{"compound": "TiHf2S6", "space_group": "P-31m", "system": "sheet, 1 layer", "method": "HSE", "calculated smallest direct gap [eV]": 2.094}
{"compound": "tetragonal MgZnTe2(110) surface", "space_group": "I-42d, no. 122", "system": "20.0 Å film", "method": "r²SCAN", "calculated smallest direct gap [eV]": 2.565}
{"compound": "CsAgCl2", "space_group": "Cmcm", "system": "(001) surface, 11.1 Å film", "method": "HSE", "calculated smallest direct gap [eV]": 4.129}
{"compound": "InGa2BAs4", "space_group": "Cm", "system": "(010) surface, 9.8 Å film", "method": "HSE03", "calculated smallest direct gap [eV]": 1.290}
{"compound": "tetragonal MgZnO2(100) surface", "space_group": "P-4m2, no. 115", "system": "8.1 Å film", "method": "HSE", "calculated smallest direct gap [eV]": 3.594, "measured": "MgZnO2 (alloy, P63mc): band gap = 4.5 eV (film)"}
{"compound": "tetragonal Al2MoO6(001) surface", "space_group": "P4_2/mnm, no. 136", "system": "17.1 Å film", "method": "r2SCAN-L", "calculated smallest direct gap [eV]": 1.284}
{"compound": "orthorhombic Sc2S2Se(100) surface", "space_group": "Immm, no. 71", "system": "11.1 Å film", "method": "HSE12s", "calculated smallest direct gap [eV]": 2.134}
{"compound": "rhombohedral CdHgSeTe(11-20) surface", "space_group": "R3m, no. 160", "system": "6.7 Å film", "method": "HSE", "calculated smallest direct gap [eV]": 1.665}
{"compound": "orthorhombic Rb2PdSSe(100) surface", "space_group": "Cmc2_1, no. 36", "system": "7.4 Å film", "method": "HISS", "calculated smallest direct gap [eV]": 1.577}
{"compound": "anatase TiO2(101) surface", "space_group": "I4_1/amd, no. 141", "system": "3.5 Å film", "method": "HSE", "calculated smallest direct gap [eV]": 5.127, "measured": "bulk TiO2 (anatase, I41/amd): smallest direct gap = 3.5 eV"}
{"compound": "orthorhombic SnSiGe2", "space_group": "Imm2, no. 44", "method": "LAK", "calculated smallest direct gap [eV]": 0.187}
{"compound": "monoclinic Cs2Cd2SPo2(010) surface", "space_group": "C2/m, no. 12", "system": "7.1 Å film", "method": "HSE", "calculated smallest direct gap [eV]": 2.089}